Calculated properties

## Pt2B [No. 194]
r2SCAN+rVV10 results
heat of formation: -0.2 eV per atom

## GaZnSr2S [No. 160]
DFT (r2SCAN) results
heat of formation: -1.2 eV per atom

## MoTiHfB2 [No. 38]
DFT (r2SCAN) results
heat of formation: -0.6 eV per atom

## Ge3SiAs4Se4 [Pnn2]
r2SCAN+rVV10 results
heat of formation: -0.2 eV per atom

## Sn2Li2Ge [No. 127]
DFT (r2SCAN) results
heat of formation: -0.1 eV per atom

## SiS4 [I-42d]
DFT (r2SCAN) results
heat of formation: -0.3 eV per atom

## Zr3HfOBr4 [No. 160]
r2SCAN+rVV10 results
heat of formation: -1.7 eV per atom

## Bi2I5Cl [No. 1]
r2SCAN+rVV10 results
heat of formation: -0.6 eV per atom

## Ag2Ca [No. 194]
DFT (r2SCAN) results
heat of formation: -0.3 eV per atom
measured: Ag2Ca (Imma): formation enthalpy = -72 kJ/mol (by solution calorimetry)

## Cs2LiAgBr4 [P-4m2]
DFT (r2SCAN) results
heat of formation: -1.6 eV per atom

## BeIrRuB2 [No. 107]
r2SCAN+rVV10 results
heat of formation: -0.4 eV per atom

## IrNa4Ge [No. 97]
DFT (r2SCAN) results
heat of formation: -0.1 eV per atom

## ZnBeTe2 [P-4m2]
r2SCAN+rVV10 results
heat of formation: -0.5 eV per atom

## RuLa2H6 [No. 225]
DFT (r2SCAN) results
heat of formation: -0.6 eV per atom

## wolframite-type nickel(II) molybdate [No. 13]
r2SCAN+U results
heat of formation: -1.7 eV per atom
measured: NiMoO4 (C2/m): formation enthalpy = -251.3 kcal/mol, or -1.816 eV/atom (298 K)

## Cd2HgMg2Li [No. 51]
DFT (PBEsol) results
heat of formation: -0.2 eV per atom

## BiZnCaSrAs [No. 156]
hybrid DFT (HSE06) results
heat of formation: -0.8 eV per atom

## NaCu2P2 [I4/mmm]
r2SCAN+rVV10 results
heat of formation: -0.4 eV per atom

## In3AsSe2I2 [No. 44]
r2SCAN+rVV10 results
heat of formation: -0.6 eV per atom

## TiCuCsSe3 [No. 36]
r2SCAN+rVV10 results
heat of formation: -1.2 eV per atom

## KPO3 [R3m]
hybrid DFT (HSE06) results
heat of formation: -2.1 eV per atom
measured: KPO3 (monoclinic, P21/c): formation enthalpy = -1246 kJ/mol, or -2.583 eV/atom

## AlInTeO6 [No. 149]
hybrid DFT (HSE06) results
heat of formation: -1.6 eV per atom

## AgLiBr2 [No. 115]
r2SCAN+rVV10 results
heat of formation: -1.0 eV per atom

## sodium lutetium sulfide [No. 166]
DFT (r2SCAN) results
heat of formation: -2.1 eV per atom

## RbGeBr3 [Cc]
r2SCAN+rVV10 results
heat of formation: -1.2 eV per atom

## CuErP2 [No. 62]
DFT (r2SCAN) results
heat of formation: -1.0 eV per atom

## NbOs [P4/mmm]
DFT (PBEsol) results
heat of formation: -0.1 eV per atom

## γ′-GaSe [R-3m]
r2SCAN+D4 results
heat of formation: -0.7 eV per atom
measured: GaSe (phase not stated): formation enthalpy = -0.7514 eV/atom (single crystal, 298.15 K, combustion and synthesis calorimetry)

## TiLi4S3Br2 [No. 44]
r2SCAN+rVV10 results
heat of formation: -1.6 eV per atom

## pyrite-type tin(IV) oxide
DFT (r2SCAN) results
heat of formation: -1.8 eV per atom
measured: SnO2 (rutile, P42/mnm): formation enthalpy = -138.8 kcal/mol

## cadmium dihydroxide [No. 4]
rev-vdW-DF2 results
heat of formation: -1.1 eV per atom
measured: Cd(OH)2 (P-3m1): formation enthalpy = -560.7 kJ/mol (298.15 K, precipitated)

## PtLiH [No. 123]
vdW-DF-cx results
heat of formation: -0.4 eV per atom